Calculated properties

[DFT-PBEsol] BaSrAuBi in F-43m: hole effective mass (harmonic mean over directions) = 0.238 m0, shear modulus (VRH average) = 18.22 GPa, Young's modulus (Voigt–Reuss–Hill average) = 47.07 GPa, C11 = 71.04 GPa, C12 = 21.06 GPa
[rMS-RPBEl] Mg2PdGa3 in Pmm2 (remark: doubtful: it includes the strain energy of another functional's geometry): formation energy per atom = -0.4 eV/atom
[DFT (r2SCAN)] Mg2LaCdP3 in P63/mmc: electron band mass = 0.52 m0
[DFT-PBEsol] Nb3Te in Pm-3n: D(E) averaged from about 0.2 eV below to about 0.2 eV above E_F = 0.560 states/eV per atom
[DFT (r2SCAN)] VAl in Pmma: D(E) averaged from about 0.2 eV below to about 0.2 eV above E_F = 0.824 states/eV per atom, Fermi-surface average of v_F = 2.475 10⁵ m/s, total energy with respect to the Cmmm structure = 27.56 meV per atom
[DFT (r2SCAN)] pseudowollastonite-type strontium metasilicate, +1.6% biaxial strain in the (100) plane, other dimensions held (remark: without LO-TO splitting): highest phonon wavenumber at q = 0 (without LO–TO splitting) = 1129 cm^-1
[hybrid DFT (HSE06)] calcium indium oxide in Cmcm: calculated electronic band gap = 3.2 eV; vs measured: CaIn2O4 (orthorhombic, Pnma): band gap 3.88 eV (powder, diffuse reflectance)
[evGW0@r²SCAN] Rb3NbSeTe3 in R3m: calculated electronic band gap = 2.9 eV